First-principles data

Within DFT (r2SCAN), Ti₈C₃N₄ (P4₃32, #212) is found to have a compression modulus of 238 GPa.
Within DFT (r2SCAN), NbWC₂ (P6₃/mmc, #194) is found to have a compression modulus of 349 GPa.
In₂Ga₄SeS₅ (Cc, #9) was studied in r²SCAN+rVV10, where its compression modulus equals 33 GPa.
Within DFT (r2SCAN), Sr₃Mn₂TiO₉ (P3̄m1, #164) is found to have a compression modulus of 192 GPa.
Fr2O (Pnma) was studied in r²SCAN+rVV10, where its compression modulus equals 20 GPa.
Within DFT (r2SCAN), NaV2O5 (Pnma) is found to have a compression modulus of 62 GPa.
Y₂NiSi₃ (P6/mmm, #191) was studied in DFT (r2SCAN), where its compression modulus equals 111 GPa.
Within DFT (r2SCAN), CeTb₃Se₆ (R3, #146) is found to have a compression modulus of 61 GPa.
LaReBeB₃ (Pbam, #55) was studied in DFT (r2SCAN), where its compression modulus equals 179 GPa.
Within r²SCAN+rVV10, Sr9Bi2Te6 (P-31m) is found to have a compression modulus of 29 GPa.
Ca₂Fe₂N₃ (C2/m, #12) was studied in DFT (r2SCAN), where its compression modulus equals 114 GPa.
WB₂ (Pmmn, #59) was studied in DFT (r2SCAN), where its compression modulus equals 321 GPa. As measured, WB2 (P63/mmc) has a bulk modulus of 349 GPa (powder, ultrasonic).
Sr2Pt(OH)2S2 (C2/m) was studied in DFT (r2SCAN), where its compression modulus equals 44 GPa.
AlWO₄ (P2₁/c, #14) was studied in r²SCAN+U, where its compression modulus equals 266 GPa.
Within DFT (r2SCAN), Sr₂₃HgSi₈O₄₀ (P4, #75) is found to have a compression modulus of 81 GPa.
AgMg₂ScTe₄ (I4̄2m, #121) was studied in DFT (r2SCAN), where its compression modulus equals 39 GPa.
Within DFT (r2SCAN), Cr₃Nb₉S₁₆ (P2₁, #4) is found to have a compression modulus of 97 GPa.
Within DFT-PBEsol, Hf4Ti2C2N3 (C2/m) is found to have a compression modulus of 228 GPa.
Zr3NbMoMnGe3 (Immm) was studied in DFT (r2SCAN), where its compression modulus equals 143 GPa.
Within DFT (r2SCAN), TaW₈Pt (P4/nmm, #129) is found to have a compression modulus of 302 GPa.
CsCo₂₄Ge₂₆ (P6̄2m, #189) was studied in DFT (r2SCAN), where its compression modulus equals 91 GPa.
Within DFT (r2SCAN), Mo₈RuZn (C2/m, #12) is found to have a compression modulus of 247 GPa.
Ni₂B (Fm3̄m, #225) was studied in DFT (r2SCAN), where its compression modulus equals 248 GPa. In the lab, Ni2B (I4/mcm) shows a bulk modulus of 236.8 GPa (powder, high-pressure X-ray diffraction).
Within r²SCAN+rVV10, HgInGaSnP₄ (I4̄, #82) is found to have a compression modulus of 74 GPa.
Zn₂Ge₃O₈ (P3̄, #147) was studied in DFT (r2SCAN), where its compression modulus equals 205 GPa.
Within DFT (r2SCAN), MgP₂O₆ (C2/c, #15) is found to have a compression modulus of 67 GPa.
Sc₄Hf₄C₆Bi (P2/m, #10) was studied in DFT (r2SCAN), where its compression modulus equals 119 GPa.
Within DFT (r2SCAN), Fe₃Co₄Zn (P4/mmm, #123) is found to have a compression modulus of 191 GPa.
Within r²SCAN+rVV10, HfTa₂O₃(PO₄)₂F₂ (P2₁, #4) is found to have a compression modulus of 51 GPa.
Within r²SCAN+rVV10, Ba3SrC6 (P21) is found to have a compression modulus of 54 GPa.
W2FeGe6 (Immm) was studied in DFT (r2SCAN), where its compression modulus equals 154 GPa.
LiFeB4 (Pbam) (no spin) was studied in DFT (r2SCAN), where its compression modulus equals 193 GPa.